BaTiO3 (Amm2)
functional: DFT (PBEsol)
energy per atom referenced to the P4mm structure: -1.02 meV/atom

Cs3TaO8 (I-42m)
functional: r2SCAN meta-GGA
computed energy gap: 3.8 eV

Li2LuInO4 (#119)
functional: SevenNet-l3i5 (machine-learned potential)
compression modulus: 94 GPa

γ′-AlPt3
functional: SCAN
remark: doubtful: it includes the strain energy of another functional's geometry
enthalpy of formation: -0.9 eV/atom
expt.: AlPt3 (P4/mbm): formation enthalpy = -280 kJ/mol (quoted from the de Boer 1988 and Pretorius 1991 compilations)

As2Te3, sheet
functional: DFT (PBEsol)
remark: without LO-TO splitting
top zone-centre optical mode: 210 cm-1

Li2CdSiTe4 (#82)
functional: DFT (PBE)
elastic stiffness constant C33: 35.49 GPa
elastic stiffness constant C44: 15.60 GPa

ZrTiN2 (P4/mmm)
functional: DFT (PBE)
enthalpy of formation: -1.7 eV/atom

titanium trialuminide (TiAl3) (#139), on the lattice of VAl3
functional: DFT-LDA
N(E) within ~0.2 eV of E_F: 0.430 states/eV per atom
average Fermi velocity: 4.534 10⁵ m/s

In3Al2N5 (#44)
functional: r2SCAN meta-GGA
computed E_g^dir: 1.088 eV
expt.: Al0.40In0.60N (alloy, P63mc): optical gap = 2.3 eV (film, 298 K, apparent gap, high residual carrier concentration, optical transmittance)

Mg2CdZnO4 (P3m1)
functional: DFT (PBEsol)
computed energy gap: 0.9 eV

Ga3N2P (#38)
functional: r2SCAN+D3(BJ)
cell volume per atom: 14 A^3/atom

LaYLu2O6 (#123), at 1.5 GPa
functional: DFT (PBEsol)
cell volume per atom: 14 A^3/atom

ThCr2Si2-type BaCo2As2 (#139)
functional: DFT (PBE)
crystal density: 6.720 g/cc
mean nearest-neighbour distance: 2.552 Å
unit-cell parameter a: 3.986 Å
unit cell dimension c: 12.60 Å
mean distance d_avg of the 4 nearest atoms from the Co site: 2.336 Å
expt.: a = 3.957, c = 12.67 Å (ThCr2Si2-type body-centred tetragonal, diffraction)

GeSc2Se2Te2 (#44), at 4 GPa
functional: r2SCAN meta-GGA
remark: doubtful: the gap is so narrow that the bands may be crossed or inverted
computed E_g^dir: 0.699 eV

PdNiGe2 (#14)
functional: SevenNet-0 (machine-learned potential)
compression modulus: 117 GPa

SrMg4Hf (#187)
functional: SevenNet-l3i5 (machine-learned potential)
elastic stiffness constant C44: 13.11 GPa